Simulation summary

ordered Mg<sub>0.375</sub>Cd<sub>0.375</sub>Zn<sub>0.25</sub>O (space group P4mm) / DFT-HSE06 / mean electron effective mass 0.30 electron masses
LuLa<sub>3</sub>S<sub>6</sub> (space group P3m1) / DFT-r2SCAN / formation energy -2.39 eV per atom
Al<sub>2</sub>GaAs<sub>2</sub>Sb (space group Cm) / PET-OMat-S (machine-learned potential) / lowest optical phonon at the zone centre (negative if imaginary) 69.52 cm⁻¹ / mean lattice thermal conductivity at 300 K 24.54 W/(m K) / mean lattice thermal conductivity at 300 K with a single isotope of each element 24.90 W/(m K)
W<sub>4</sub>TiTa<sub>3</sub> (space group P4/mmm) / DFT-r2SCAN / resistivity at 300 K 13.9 μΩ cm
ordered Hg<sub>0.5</sub>Zn<sub>0.5</sub>Se<sub>0.5</sub>Te<sub>0.5</sub> (space group R3m) / Stillinger-Weber (force field) / volume 27.7 Å³ per atom
VZnCaO<sub>4</sub> (space group Imma) / SOGGA / net magnetic moment 0.14 μB per atom
RuNb<sub>3</sub> (space group Immm) / DFT-PBEsol / volume 16.4 Å³ per atom
Pd<sub>2</sub>Ta (space group Immm), (100)-plane biaxial strain: -2.25% / DFT-r2SCAN / density of states within about 0.2 eV of the Fermi level 0.541 states/eV per atom / mean Fermi velocity 5.023 10⁵ m/s / energy relative to the unstrained cell 13.24 meV/atom / mean in-plane stress, positive in tension -5.455 GPa
chalcopyrite ZnGeAs<sub>2</sub> (space group I-42d) / DFT-PBEsol / volume 22.4 Å³ per atom [experiment: volume 22.40 Å³/atom (diffraction)]
CaPtGeH (space group P4/nmm) / DFT-PBEsol / lowest optical phonon at the zone centre (negative if imaginary) 90.09 cm⁻¹
CaBiS2Br (space group C2/m) / optB88-vdW / hole mass (harmonic mean over directions) 2.102 m_e
VLiNaKTe<sub>4</sub> (space group I-4) / DFT (LDA) (remark: doubtful: the gap is so narrow that the bands may be inverted) / hole mass (harmonic mean over directions) 0.573 m_e
InRu<sub>2</sub>Y<sub>3</sub> (space group P4/mmm), (110)-plane biaxial strain: +2% / DFT-HSE06 (remark: without LO-TO splitting) / highest zone-center phonon frequency 214 cm⁻¹
YNiMnZn (space group R3m) / MS2 (remark: doubtful: it includes the strain energy of another functional's geometry) / formation energy -0.13 eV per atom
Zn<sub>2</sub>MgCu<sub>3</sub>Ir<sub>6</sub> (space group Cmm2) / DFT (LDA) / density of states within about 0.4 eV of the Fermi level 0.733 states/eV per atom
NbLaSr<sub>2</sub>O<sub>6</sub> (space group C2/m) / SevenNet-0 (machine-learned potential) / shear modulus (Hill average) 46.23 GPa / Young's modulus (Hill average) 122.6 GPa / Poisson's ratio (Hill average) 0.326 / longitudinal speed of sound in a polycrystal 5.786 km/s / transverse speed of sound in a polycrystal 2.939 km/s / elastic Debye temperature 392.4 K